Li₃O₄V in No. 31, neutral Li antisite on the vanadium site (Li_V), 32-atom cell
functional: revTPSS
calculated widest gap near the Fermi level: 2.441 eV
calculated gap between filled and empty levels: 2.441 eV
lab value: undoped Li3O4V (Pmn21): optical gap = 3.87 eV (single crystal, UV-visible transmission edge)

Ti3MnO8 in P63mc, Sn substituting for Ti, 1 in 6
functional: B3LYP
calculated widest gap near the Fermi level: 3.833 eV
calculated gap between filled and empty levels: 3.833 eV
net spin moment of the cell: 6 μB
largest spin moment on one atom: 2.975 μB

orthorhombic perovskite AlO₃Sc, Hf dopant on a Sc site (Hf_Sc), 1 in 8
functional: GGA-PBEsol
calculated widest gap near the Fermi level: 4.647 eV
calculated gap between filled and empty levels: 0.000 eV

SrCaH4 in P4/mmm, O substituting for H, 6.25% O
functional: GGA-PBEsol
calculated widest gap near the Fermi level: 0.571 eV
calculated gap between filled and empty levels: 0.000 eV

GaInMgO₄ in No. 160, neutral In antisite on the Ga site (In_Ga), 28-atom cell
functional: AM05
calculated widest gap near the Fermi level: 1.818 eV
calculated gap between filled and empty levels: 1.818 eV

InN₂Sc in No. 166
functional: GGA-PBEsol
calculated widest gap near the Fermi level: 0.952 eV
calculated gap between filled and empty levels: 0.952 eV

CdZnSeTe in Cm, under +2.25% of biaxial strain in the (11-20) plane (on the ordered crystal's own axes)
functional: PBE0@PBE
calculated widest gap near the Fermi level: 1.809 eV
calculated gap between filled and empty levels: 1.809 eV

beta-N₄Si₃, C dopant on a N site (C_N) (site 2 of 2), 6.25% C
functional: GGA-PBEsol
calculated widest gap near the Fermi level: 3.021 eV
calculated gap between filled and empty levels: 0.385 eV
lab value: undoped N4Si3 (amorphous): band gap = 5.0 eV (stoichiometric)

GaNaO₂ in No. 166
functional: DFT-LDA
calculated widest gap near the Fermi level: 3.226 eV
calculated gap between filled and empty levels: 3.226 eV

AlN₂Sc in No. 156, neutral O interstitial (Oᵢ), 36-atom cell
functional: B3LYP
calculated widest gap near the Fermi level: 4.742 eV
calculated gap between filled and empty levels: 4.742 eV

K₂Te in No. 71, Bi dopant on a Te site (Bi_Te), under +1% of biaxial strain in the (110) plane, 1 in 8
functional: vdW-DF-cx
calculated widest gap near the Fermi level: 1.150 eV
calculated gap between filled and empty levels: 0.000 eV

Mg3Zn2O5 in R-3m
functional: r²SCAN+D3(BJ)
calculated widest gap near the Fermi level: 3.121 eV
calculated gap between filled and empty levels: 3.121 eV